Calculated properties

1. YAu in Cmcm, on the lattice of YPd: MS-PBEl mean density of states in a window of roughly ±0.2 eV centred on EF 0.669 states/eV per atom, mean magnitude of the group velocity on the Fermi surface 4.075 10⁵ m/s
2. LaNiO2 in P4/mmm, -0.8% biaxial strain in the (001) plane: HSEsol mean density of states in a window of roughly ±0.2 eV centred on EF 0.078 states/eV per atom, spin polarization ratio near the Fermi energy 67.71 %, highest spin magnetic moment among all atomic sites 0.958 μ_B
3. Pt3Y2Zn in R-3m, #166: vdW-DF-cx mean density of states in a window of roughly ±0.2 eV centred on EF 0.483 states/eV per atom
4. ordered Ta0.5Nb0.5Ru3 in P4/mmm, #123: HSE06 mean density of states in a window of roughly ±0.2 eV centred on EF 0.838 states/eV per atom
5. AlAsB3Sb3 in R3m, #160, lattice fixed to that of B3AlPSb3: r2SCAN mean density of states in a window of roughly ±0.2 eV centred on EF 0.146 states/eV per atom
6. Al3BiGaN3 in P3m1, #156: rVV10 mean density of states in a window of roughly ±0.2 eV centred on EF 0.169 states/eV per atom, C11 234.2 GPa, C12 82.42 GPa, C13 16.84 GPa, C33 88.15 GPa, C44 -10.80 GPa
7. AuIn4Ni3 in Im-3m, #229: PBEsol mean density of states in a window of roughly ±0.2 eV centred on EF 0.384 states/eV per atom, VRH shear modulus G 34.13 GPa, polycrystalline Young's modulus (Hill) 94.13 GPa, C11 147.2 GPa, C12 120.7 GPa, C44 62.98 GPa
8. Au2CuIn2Sn in P-4m2, #115: r2SCAN mean density of states in a window of roughly ±0.2 eV centred on EF 0.361 states/eV per atom
9. Co2PtTi in P4/mmm, #123, -0.75% equibiaxial strain in (001): WC mean density of states in a window of roughly ±0.2 eV centred on EF 0.877 states/eV per atom, mean magnitude of the group velocity on the Fermi surface 2.416 10⁵ m/s, spin polarization ratio near the Fermi energy -72.54 %, highest spin magnetic moment among all atomic sites 1.107 μ_B
10. NbSi2 in Cmcm, +2.4% biaxial strain in the (001) plane: HSE06 mean density of states in a window of roughly ±0.2 eV centred on EF 0.324 states/eV per atom, E_strain 15.32 meV/atom, mean in-plane stress σ∥ (positive = tensile) 6.436 GPa
11. AgAuBaSr in F-43m, #216: HSE06 mean density of states in a window of roughly ±0.2 eV centred on EF 0.682 states/eV per atom, mean magnitude of the group velocity on the Fermi surface 5.543 10⁵ m/s, VRH shear modulus G 13.72 GPa, polycrystalline Young's modulus (Hill) 35.56 GPa, C11 48.92 GPa, C12 19.01 GPa
12. HfSi in Pnma, on the lattice of TiSi: r²SCAN-L mean density of states in a window of roughly ±0.2 eV centred on EF 0.189 states/eV per atom
13. Ga2Sc in Cmcm, #63: SCAN+rVV10 mean density of states in a window of roughly ±0.2 eV centred on EF 0.522 states/eV per atom
14. Ti6C in Cmmm, on the lattice of Ti6O: WC mean density of states in a window of roughly ±0.2 eV centred on EF 0.819 states/eV per atom
15. CuInY in P63/mmc, #194: LDA mean density of states in a window of roughly ±0.2 eV centred on EF 0.646 states/eV per atom
16. Cu in Fm-3m, -1% uniaxial strain along [110]: LDA mean density of states in a window of roughly ±0.2 eV centred on EF 0.276 states/eV per atom, mean magnitude of the group velocity on the Fermi surface 11.56 10⁵ m/s, isotropically averaged Drude plasma energy 9.518 eV, mean ρ0 × λ over crystal directions 6.325 10⁻¹⁶ Ω m², E_strain 0.624 meV/atom, stress along the uniaxial loading direction (positive for tension) -2.051 GPa [expt.: unstrained Cu (Fm-3m): plasma energy 8.4 eV (300 K, infrared Drude fit)]
17. SeZr2 in P63/mmc, #194, +0.5% equibiaxial strain in (11-20): TM mean density of states in a window of roughly ±0.2 eV centred on EF 0.538 states/eV per atom, E_strain 0.736 meV/atom, mean in-plane stress σ∥ (positive = tensile) 1.067 GPa
18. MoN5Ta2W2 in P3m1, #156: HSE06 mean density of states in a window of roughly ±0.2 eV centred on EF 0.355 states/eV per atom
19. TiN in P-62m, on the lattice of TiO: TASK mean density of states in a window of roughly ±0.2 eV centred on EF 0.600 states/eV per atom
20. Cu4Ti3 in I4/mmm, #139, +1% [001] uniaxial strain, lateral dimensions fixed: PBEsol mean density of states in a window of roughly ±0.2 eV centred on EF 0.535 states/eV per atom, spin polarization ratio near the Fermi energy 2.89 %, highest spin magnetic moment among all atomic sites 0.262 μ_B, E_strain 0.978 meV/atom, stress along the uniaxial loading direction (positive for tension) 2.215 GPa [expt.: unstrained Cu4Ti3 (I4/mmm): ordered moment 0.17 μB (single crystal, for Ti, 5 K, single-crystal neutron diffraction)]
21. CoSe2V6 in P-62m, #189: SCAN mean density of states in a window of roughly ±0.2 eV centred on EF 0.964 states/eV per atom
22. AsLiSn in P3m1, #156: vdW-DF-C09 mean density of states in a window of roughly ±0.2 eV centred on EF 0.150 states/eV per atom, VRH shear modulus G 14.53 GPa, polycrystalline Young's modulus (Hill) 36.52 GPa, C11 71.78 GPa, C12 25.38 GPa, C13 15.78 GPa
23. Ba2O4Ta in I4/mmm, #139, external pressure of 2 GPa: HSE12 mean density of states in a window of roughly ±0.2 eV centred on EF 0.207 states/eV per atom
24. Lu3Sb2Te2Y in Cm, #8: optPBE-vdW mean density of states in a window of roughly ±0.2 eV centred on EF 0.423 states/eV per atom